{"formula": "Au2AgZn4", "sg": "R-3m", "xc": "DFT-PBEsol", "volume [Å³/atom]": 16}
{"formula": "CrNi₅", "sg": "P4/mmm", "xc": "MEAM (force field)", "volume [Å³/atom]": 11}
{"formula": "Rh4Cu", "sg": "I4/m", "xc": "MACE-MPA-0 (machine-learned potential)", "volume [Å³/atom]": 14}
{"formula": "CsRb₂Au₃As₂", "sg": "R-3m", "xc": "DFT-PBEsol", "volume [Å³/atom]": 30}
{"formula": "Ba₃SrIr₈Cu₂Sb₆", "sg": "Fmm2", "xc": "DFT-PBEsol", "volume [Å³/atom]": 21}
{"formula": "BaGd₂PdO₅", "sg": "P4/mbm", "xc": "DFT-PBEsol", "volume [Å³/atom]": 14, "observed": "volume = 14.25 Å³/atom (diffraction)"}
{"formula": "CoPS₃", "sg": "C2/m", "xc": "rev-vdW-DF2", "volume [Å³/atom]": 17}
{"formula": "WTi₃C₄", "sg": "I4/mmm", "xc": "PET-OMat-S (machine-learned potential)", "volume [Å³/atom]": 10}
{"formula": "Hf₂Ta₃VC₆", "sg": "C2/m", "xc": "PET-OMat-S (machine-learned potential)", "volume [Å³/atom]": 11}
{"formula": "ScInCS", "sg": "P2/m", "xc": "PET-OMat-S (machine-learned potential)", "volume [Å³/atom]": 16}
{"formula": "BiS₂", "sg": "C2/m", "xc": "r2SCAN+D3(BJ)", "volume [Å³/atom]": 24}
{"formula": "Cu₂Ga₆As₃PTe₄", "sg": "Fmm2", "xc": "DFT (r2SCAN)", "volume [Å³/atom]": 25}